Q: What does DFT (PBE) give for CoCuO<sub>4</sub> (Cmmm, no. 65) (remark: doubtful)?
A: The volume is 10 Å³ per atom.

Q: What does optB86b-vdW give for alpha-Ta<sub>2</sub>C?
A: The density of states within about 0.2 eV of the Fermi level is 0.240 states/eV per atom and the mean Fermi velocity is 4.517 10⁵ m/s.

Q: What does SevenNet-l3i5 (machine-learned potential) give for LaYRh<sub>6</sub>B<sub>2</sub> (P4/mmm, no. 123)?
A: The formation energy is -0.8 eV per atom.

Task: estimate the DFT (PBEsol) result for the Hf<sub>2</sub>CO(10-10) surface (R-3m, no. 166) (4.7 Å film).
Answer: work function 3.9 eV

Q: What does LAK give for the β-Sn<sub>3</sub>N<sub>4</sub>(0001) surface (8.7 Å film)?
A: The ionization potential is 5.9 eV.
Experimentally, Sn3N4 (Fd-3m) has an ionisation energy of 5.9 eV (film).

Q: What does hybrid DFT (HSE06) give for the wurtzite InSb(10-10) surface (8.1 Å film)?
A: The electron affinity is 3.7 eV.
As measured, InSb (F-43m) has an electron affinity of 4.59 eV (300 K).

Q: What does Tersoff (force field) give for the beta-GaN(1 1 0) surface (8.1 Å film)?
A: The surface energy is 2.1 J/m².

Q: What does HSE06@PBE give for the Ga<sub>3</sub>As<sub>2</sub>Sb(0 1 0) surface (Cc, no. 9) (7.1 Å film)?
A: The computed band gap is 1.5 eV.

Q: What does PBE+D3(BJ) give for a freestanding sheet of ordered W<sub>0.5</sub>Mo<sub>0.5</sub>Te<sub>2</sub> (Pmn2<sub>1</sub>, no. 31) (4 layers)?
A: The cleavage energy is 0.6 J/m².

Q: What does DFT (PBEsol) give for a neutral native Ta interstitial (Ta<sub>i</sub>) in Ta<sub>2</sub>Se<sub>5</sub> (Pbam, no. 55) (28-atom cell)?
A: The largest shift of a host atom is 0.495 Å.

Task: estimate the r²SCAN+rVV10 result for a Cr-on-Mo substitution (CrMo) (4-fold site) in T2-Mo<sub>5</sub>B<sub>2</sub>Si (10% Cr).
Answer: density of states within about 0.4 eV of the Fermi level 0.623 states/eV per atom

Task: estimate the HSE06@PBE result for zincblende AlAs.
Answer: computed band gap 2.1 eV
Measurements on it find a band gap of 2.16 eV (298 K).

Task: estimate the DFT (PBE) result for a C-on-N substitution (CN) in rocksalt AlN (3.7% C) (remark: doubtful: the moment doesn't fit the electron count, so bands are partly filled on this k-mesh).
Answer: net spin moment of the cell 0.787 μB and largest spin moment on one atom 0.270 μB

Task: estimate the optB88-vdW result for a neutral W antisite on the Nb site (WNb) in NbWS<sub>4</sub> (P-6m2, no. 187) (24-atom cell).
Answer: density of states within about 0.4 eV of the Fermi level 0.288 states/eV per atom

Q: What does DFT (PBE) give for GaBP<sub>2</sub> (R3m, no. 160)?
A: The volume is 16 Å³ per atom.

Task: estimate the PW91 result for Sr2PbMgNb2O9 (P-3m1) (remark: doubtful).
Answer: mean electron effective mass 0.74 electron masses